| Crystal | Symmetry | System | Method | Remark | Result | measured |
|---|---|---|---|---|---|---|
| Al1 Zn2 | Cmmm | - | hybrid DFT (HSE06) | - | lowest optical-branch frequency at the BZ center (negative for an imaginary mode) 85.63 cm-1 | - |
| As1 K1 Li1 Na1 | R3m | - | DFT-PBEsol | - | enthalpy of formation -0.44 eV per atom | - |
| Ti2RhPtGa2 | P-6m2 | - | MS-PBEl | - | enthalpy of formation -0.86 eV per atom | - |
| Ge3 N8 Si2 Sn1 | Pm | - | mBEEF | - | volume per atom 12.3 Å^3/atom | - |
| NaCl-type SrO | - | -1.6% isotropic strain within the (001) plane | DFT-PBEsol | - | static relative permittivity 18.8 | unstrained SrO (Fm-3m): static permittivity = 13.3 (273 K, dielectric measurement at 2 MHz) |
| Co1 Cr1 Si1 Ti1 | F-43m | - | SevenNet-0 (machine-learned potential) | - | longitudinal acoustic velocity (polycrystalline average) 6.657 km s⁻¹; speed of sound (shear waves, polycrystal) 2.647 km s⁻¹; Debye temperature derived from elastic moduli 386.5 K | - |
| C2 Li1 O2 | C2/m | - | HISS | - | lowest optical-branch frequency at the BZ center (negative for an imaginary mode) 93.67 cm-1 | - |
| K4SiGeSb4 | I222 | - | DFT (r2SCAN) | - | enthalpy of formation -0.41 eV per atom | - |
| Ga1 La1 Y1 Zn1 | F-43m | in the unit cell of LaYGaAl | OFR2 | - | computed bandgap 0.00 eV | - |
| Br6 Na1 Rb2 Rh1 | P-3m1 | - | DFT-PBEsol | - | enthalpy of formation -1.34 eV per atom | - |
| Cd1 Se4 Zn3 | R3m | -2.4% isotropic strain within the (11-20) plane | PET-OMAD-S (machine-learned potential) | - | lowest optical-branch frequency at the BZ center (negative for an imaginary mode) 30.38 cm-1 | - |
| As1 Ga1 In3 P3 | Pm | - | hybrid DFT (HSE06) | - | computed bandgap 1.19 eV | - |
| Ag1 Ba1 Mg1 | P4/nmm | - | HISS | - | mean density of states in a window of roughly ±0.2 eV centred on EF 0.742 states/eV per atom; GH 9.07 GPa; VRH Young's modulus 23.82 GPa; elastic stiffness c11 37.08 GPa; elastic stiffness c12 14.81 GPa; elastic stiffness c13 16.90 GPa | - |
| BaNiZnF6 | P312 | - | DFT (r2SCAN) | doubtful: two programs disagree under PBEsol | computed bandgap 3.56 eV | - |
| Cd1 Hg1 Se4 Zn2 | R3m | - | DFT (r2SCAN) | - | directionally averaged hole effective mass (harmonic mean) 0.196 m0 | - |
| Ba2 Pd3 | Immm | in the unit cell of Sr2Pd3 | DFT-PBEsol | - | mean density of states in a window of roughly ±0.2 eV centred on EF 0.291 states/eV per atom | - |
| Ga4 Lu1 N5 | I4/m | - | DFT-PBEsol | - | elastic stiffness c13 132.8 GPa; elastic stiffness c33 285.4 GPa; elastic stiffness c44 125.4 GPa; ν (Hill average) 0.257; longitudinal acoustic velocity (polycrystalline average) 6.582 km s⁻¹; speed of sound (shear waves, polycrystal) 3.766 km s⁻¹ | - |
| Ga1 In2 Sc3 | P4/mmm | - | DFT-PBEsol | - | mean density of states in a window of roughly ±0.4 eV centred on EF 0.830 states/eV per atom; highest Γ-point phonon frequency of the simulation cell 263.9 cm-1 | - |
| Cd1 Hg2 Mg3 Se6 | C2/m | - | DFT-PBEsol | doubtful | average high-frequency dielectric constant 7.103; zero-frequency electronic refractive index (directional average) 2.665 | - |
| Al1 Mo2 | I4/mmm | - | EAM (force field) | doubtful: it relaxed to a cell whose proportions differ from the given one's by over 8% | GH 67.41 GPa; VRH Young's modulus 176.5 GPa; elastic stiffness c11 252.3 GPa; elastic stiffness c12 101.5 GPa; elastic stiffness c13 115.1 GPa; elastic stiffness c33 220.0 GPa | - |
| Al2 As3 Ga1 In1 Sb1 | Cm | - | DFT-PBEsol | - | volume per atom 20.5 Å^3/atom | - |
| Co4 P4 S3 Se1 | R3 | +2.4% isotropic strain within the (10-10) plane | DFT (r2SCAN) | - | static relative permittivity 21.7 | - |
| N2 O1 Ti2 | C2/m | - | DFT (r2SCAN) | - | volume per atom 10.9 Å^3/atom | - |
| Hg1 Mg1 Se4 Zn2 | I-42m | - | DFT-PBEsol | - | K0 56 GPa | - |
| CsMg4Bi3 | P4/mmm | - | DFT (LDA) | - | enthalpy of formation -0.42 eV per atom | - |
| SrZnGa2Sn | Imm2 | - | BLYP | - | mean density of states in a window of roughly ±0.2 eV centred on EF 0.278 states/eV per atom | - |
| Ba1 Ga4 | I4/mmm | - | DFT (r2SCAN) | - | mean density of states in a window of roughly ±0.2 eV centred on EF 0.241 states/eV per atom; Drude plasma energy ħω_p averaged over directions 4.697 eV; basal-plane Drude plasma energy ħω_p 5.178 eV; ωp ∥ c 3.543 eV; direction-averaged ρλ 20.30 10⁻¹⁶ Ω m²; basal-plane resistivity scaling figure of merit (ρ0λ) 17.23 10⁻¹⁶ Ω m² | - |
| beta-B2O3 | Cmc21 | - | DFT (r2SCAN) | - | static relative permittivity 6.2 | B2O3 (amorphous): static permittivity = 3.2 (trace sodium oxide impurity) |
| As1 Ba1 Rh2 | R-3m | - | DFT (r2SCAN) | - | volume per atom 22.2 Å^3/atom | - |
| Al3 As4 B2 N1 | R3m | - | MACE-MPA-0 (machine-learned potential) | - | enthalpy of formation -0.17 eV per atom | - |
| Ag1 In1 S3 Zn1 | Cm | in the unit cell of AgCdInS3 | HISS+SOC | - | computed minimum direct band gap 1.953 eV | - |
| Be1 Hg2 S1 Te2 | P6_3mc | - | DFT (r2SCAN) | - | volume per atom 27.8 Å^3/atom | - |